Computed values

compound, space group, case, expt., theory, result
monoclinic AlInN₆Sc₄, "C2/m, #12", "substitutional Cd on the Sc site (CdSc) (site 1 of 2), substitution level 1/8", -, r2SCAN+rVV10, net μ_spin per cell 1 Bohr magnetons; largest on-site spin moment 0.186 Bohr magnetons
ScInN2, P4/mmm, "(110) surface, 9.1 Å film", -, PBE, ionization potential (IP) 3.8 eV
trigonal MoSe₃TeW, "P3m1, #156", "neutral missing Se atom (VSe) (site 3 of 3), 24-atom host supercell", -, PBE+D3(BJ), mean outward displacement of first-shell atoms from the defect site -0.076 angstrom; maximum change in position of a host atom 0.090 angstrom
β-dimagnesium diphosphate, -, -, volume = 10.69 Å³/atom (diffraction), PBEsol, cell volume per atom 11 Å^3/atom